First-principles data

Within PET-MAD-S 1.6 (machine-learned potential), PtPdBr8 (space group No. 44) is found to have a bulk modulus of 27 GPa.

Within GGA-PBE, NbWSe4 (space group Cmmm) is found to have a density of states within about 0.2 eV of the Fermi level of 0.693 states/eV per atom.

LaYAl2O6 (space group P4/mmm) was studied in MACE-MPA-0 (machine-learned potential), where its lowest optical phonon at the zone centre (negative if imaginary) equals -62.85 cm⁻¹.

In experiments on unstrained TaAs (non-centrosymmetric body-centred tetragonal, I41md), the highest zone-centre phonon is 260.9 cm⁻¹ (single crystal, 300 K, polarized Raman scattering). Within GGA-PBE, TaAs (space group No. 109) ((001) biaxial strain, ε = +1.6%) (remark: without LO-TO splitting) is found to have a highest zone-center phonon of 249 cm-1.

ZrTi2O6 (space group C2) (-1.5% biaxial strain in the (100) plane) was studied in GGA-PBEsol, where its electron effective mass equals 1.34 m_e.

When Si0.5Ge0.5 (diamond-type random alloy, Fd-3m) is measured, the highest zone-centre phonon is 490 cm⁻¹ (film, 300 K, Raman scattering). ordered Si0.5Ge0.5 (space group No. 8) ((010) biaxial strain, ε = +1.6%) was studied in GFN1-xTB (tight binding) (remark: without LO-TO splitting), where its highest zone-center phonon equals 418 cm-1.

Within SevenNet-0 (machine-learned potential), Ba2TiSnO6 (space group No. 123) is found to have a volume of 13.9 Å³/atom.

BiSbO4 (space group No. 65) ((001) in-plane biaxial strain of +1.6%, no out-of-plane cell relaxation) was studied in MACE-MPA-0 (machine-learned potential), where its energy relative to the unstrained cell equals 7.120 meV/atom and its mean in-plane stress, positive in tension equals 4.641 GPa.

Ti2NbCN2 (space group No. 164) ((0001) biaxial strain, ε = -1.5%) was studied in MACE-MPA-0 (machine-learned potential), where its volume equals 10.0 Å³/atom.

Within GGA-PBEsol, an isolated sheet of BiSbSeTe2 (in-plane εxx = εyy = +4%) is found to have a mean distance to the nearest neighbour of 3.030 Å, a height between the outermost atoms of 6.809 Å, a shortest distance from Bi to its first shell of neighbours of 3.052 Å and a longest distance from Bi to its first shell of neighbours of 3.088 Å.

NaLiGe2Ta2O10 (space group No. 5) (at a pressure of 8 GPa) was studied in GGA-PBEsol, where its lattice constant a equals 6.268 Å, its lattice constant b equals 8.844 Å, its lattice constant c equals 7.179 Å, its density equals 6.322 g/cm³, its mean distance to the nearest neighbour equals 1.834 Å and its shortest distance from Ta to its first shell of neighbours equals 1.930 Å.

Within GGA-PBE, CsOs2S6 (space group No. 227) is found to have a formation energy of -0.10 eV/atom.

Within PET-OMat-S (machine-learned potential), Sr4Pb3 (space group No. 220) is found to have a lowest optical phonon at the zone centre (negative if imaginary) of 26.03 cm⁻¹.

Within r²SCAN, an isolated sheet of GaSe (+0.5% uniaxial strain along the shortest lattice vector) is found to have an electron affinity of 3.62 eV.

An isolated sheet of MoTe2 (in-plane εxx = εyy = +1%) was studied in CHGNet 0.3.0 (machine-learned potential), where its energy relative to the unstrained cell equals 1.432 meV/atom and its mean in-plane stress, positive in tension equals 0.544 N/m.

Li2VNbO6 (space group No. 146) was studied in PET-OMat-S (machine-learned potential), where its volume equals 10.4 Å³/atom.

Within GGA-PBEsol, ScZnInO4 (space group No. 160) ((0001) in-plane biaxial strain of +1.5%, no out-of-plane cell relaxation) is found to have a mean distance to the nearest neighbour of 2.049 Å, a shortest distance from In to its first shell of neighbours of 2.229 Å and a longest distance from In to its first shell of neighbours of 2.257 Å.

Within GGA-PBE, H3AlS3 (space group P212121) is found to have a volume of 14.5 Å³/atom.

Within GGA-PBE, orthorhombic tridymite (SiO2) (space group C2221) (-1% uniaxial strain along [010]) is found to have a longest distance from Si to its first shell of neighbours of 1.626 Å and a mean transverse strain of 0.119 %.

Within GW (G₀W₀@PBE), BaSrHfSnO6 (space group F-43m) is found to have a calculated smallest direct gap of 5.753 eV.

Within GGA-PBE, NiCo2Si6 (space group P-3m1) is found to have a density of 4.924 g/cm³, a mean distance to the nearest neighbour of 2.303 Å, a lattice constant a of 3.805 Å, a lattice constant c of 9.280 Å and a mean distance from the Ni site to its 8 nearest neighbours of 2.349 Å.

Within MACE-MPA-0 (machine-learned potential), Ni4Zn (space group No. 166) ([0001] axis strained uniaxially by -2.4%) is found to have an energy relative to the unstrained cell of 5.995 meV/atom and a uniaxial stress, positive in tension of -7.075 GPa.

Within GGA-PBEsol, GeAsO3 (space group No. 225) is found to have a calculated smallest direct gap of 0.786 eV.

Ni4Cu3In7 (space group No. 156) (at a pressure of 20 GPa) was studied in GGA-PBE (remark: doubtful), where its volume equals 15.6 Å³/atom.